At the PBEsol+D3(BJ) level, ordered GaAs$_{0.25}$P$_{0.5}$Sb$_{0.25}$ (I$\bar{4}$) shows a cell volume per atom of 22.4 Å3/atom.

According to PBEsol, NiAuSn (I4/mmm) (-1.5% uniaxial strain along [100]) (remark: without LO-TO splitting) has a maximum zone-center phonon frequency (no LO-TO splitting) of 206 cm⁻¹.

According to MACE-MPA-0 (machine-learned potential), SnBeSeTe (P63mc) (remark: doubtful: it includes the strain energy of another functional's geometry) has a formation energy per atom of -0.34 eV per atom.

At the r2SCAN level, ThCs₂Br₂I₄ (C2/m, #12) (remark: without LO-TO splitting) shows a maximum zone-center phonon frequency (no LO-TO splitting) of 188 cm⁻¹.

At the HSE06 level, LiLaO$_{2}$ (R$\bar{3}$m) shows a lowest ω$_{opt}$(Γ) (< 0 if imaginary) of 171.9 cm⁻¹.

At the HSE06 level, SrCuGa$_{2}$Sn (Imm2) (on the lattice of SrAuGa2Sn) shows a N(E) within ~0.2 eV of E$_{F}$ of 0.321 states/eV per atom.

According to SevenNet-l3i5 (machine-learned potential), MgTiCuZn (F$\bar{4}$3m) (remark: without LO-TO splitting) has a maximum zone-center phonon frequency (no LO-TO splitting) of 265 cm⁻¹.

At the PBEsol level, La2Ni2GeSi (P-6m2) shows a c$_{33}$ of 128.2 GPa, a c$_{44}$ of 32.17 GPa, a Hill-averaged Poisson ratio of 0.363, a polycrystalline P-wave velocity of 4.482 km s⁻¹, a v$_{t}$ (polycrystal) of 2.080 km s⁻¹ and a Debye temperature Θ$_{D}$ from the average sound velocity of 256.1 K.

According to r2SCAN, Hf$_{3}$TaCN$_{3}$ (P3m1) has an intrinsic resistivity at 300 K of 50.4 μΩ cm.

At the LDA level, AuBiS$_{2}$ (R$\bar{3}$m) (+1.5% biaxial strain in the (0001) plane) shows a cell volume per atom of 28.0 Å3/atom.

At the r²SCAN+SOC level, Ag2ZnSnTe4 (I-4) (remark: doubtful: the gap is so narrow that the bands may be inverted) shows a direction-averaged hole mass m$_{h}$ (harmonic mean) of 0.075 m_0.

According to HSE06, ordered Hg$_{0.4}$Mg$_{0.6}$S (R3m) has a cell volume per atom of 24.0 Å3/atom.

At the HSE06 level, BaCa$_{2}$Ag (P4/mmm) shows a c$_{13}$ of 9.78 GPa, a c$_{33}$ of 33.81 GPa, a c$_{44}$ of 8.04 GPa, a Hill-averaged Poisson ratio of 0.278, a polycrystalline P-wave velocity of 2.907 km s⁻¹ and a v$_{t}$ (polycrystal) of 1.611 km s⁻¹.

At the LDA level, CaLaSbTe (R3m) (remark: without LO-TO splitting) shows a maximum zone-center phonon frequency (no LO-TO splitting) of 194 cm⁻¹.

In the lab, S (R-3) at ambient pressure shows a highest zone-centre phonon of 471 cm⁻¹ (183 K, Raman). At the SevenNet-l3i5+D3(BJ) (machine-learned potential) level, rhombohedral sulfur (at 2 GPa) (remark: doubtful: it relaxed to a cell whose proportions differ from the given one's by over 8%; without LO-TO splitting) shows a maximum zone-center phonon frequency (no LO-TO splitting) of 501 cm⁻¹.

According to PET-OMAD-S (machine-learned potential), WC-type zirconium monosulfide (remark: without LO-TO splitting) has a maximum zone-center phonon frequency (no LO-TO splitting) of 329 cm⁻¹.

According to HISS, TiMo$_{7}$ (P4/mmm) (-1% biaxial strain in the (001) plane) (remark: doubtful: the k-mesh, or the interpolation on it, may be too coarse) has a N(E) within ~0.2 eV of E$_{F}$ of 0.380 states/eV per atom.

At the PBEsol level, B$_{3}$As$_{2}$Sb (Imm2) (remark: without LO-TO splitting) shows a maximum zone-center phonon frequency (no LO-TO splitting) of 685 cm⁻¹.

At the LAK level, VSn (R$\bar{3}$m) shows a formation energy per atom of 0.45 eV per atom.

According to HSE06, Ni$_{2}$AuIn (P4/mmm) has a lowest ω$_{opt}$(Γ) (< 0 if imaginary) of 99.67 cm⁻¹.

According to SevenNet-l3i5 (machine-learned potential), AlBP2 (P3m1) (at 10 GPa) has a cell volume per atom of 14.5 Å3/atom.

According to PBEsol, CuPt-type In$_{0.5}$Al$_{0.5}$P (at 3 GPa) has a cell volume per atom of 21.9 Å3/atom.

At the rVV10 level, HfPt$_{2}$SSe$_{5}$ (P3m1) shows a N(E) within ~0.2 eV of E$_{F}$ of 0.077 states/eV per atom, a polycrystalline shear modulus in the Voigt-Reuss-Hill approximation of 27.34 GPa, an E$_{VRH}$ of 67.97 GPa, a c$_{11}$ of 139.0 GPa, a c$_{12}$ of 39.14 GPa and a c$_{13}$ of 22.81 GPa.

At the PET-OMat-S (machine-learned potential) level, CrCo$_{3}$ (Pm$\bar{3}$m) shows a cell volume per atom of 10.7 Å3/atom.

At the r²SCAN+D3(BJ)-ATM level, MgCdZnMoO$_{6}$ (R3) shows a direction-averaged hole mass m$_{h}$ (harmonic mean) of 2.050 m_0.

According to vdW-DF2, ordered HgS$_{0.5}$Se$_{0.5}$ (P3m1) has a cell volume per atom of 32.1 Å3/atom.

According to HISS, Ba2Cu2HfSe5 (C2/m) has a m$_{e}$* of 0.42 m_0.

According to SevenNet-0 (machine-learned potential), RbTcF6 (Fm-3m) has a B$_{0}$ of 12 GPa.

According to HSE06, ScNbSn (P4/nmm) has a N(E) within ~0.4 eV of E$_{F}$ of 0.668 states/eV per atom and a highest Gamma-point phonon wavenumber of the calculated cell of 237.7 cm⁻¹.

According to BEEF-vdW, TiV$_{2}$ (Cmmm) has a cell volume per atom of 14.7 Å3/atom.

At the DD-r²SCANH level, Cd$_{3}$S$_{2}$Te (Cmc2$_{1}$) shows a calculated VBM–CBM gap of 2.34 eV.

According to vdW-DF2, La$_{2}$Rh$_{3}$Ge (R$\bar{3}$m) has a cell volume per atom of 21.3 Å3/atom.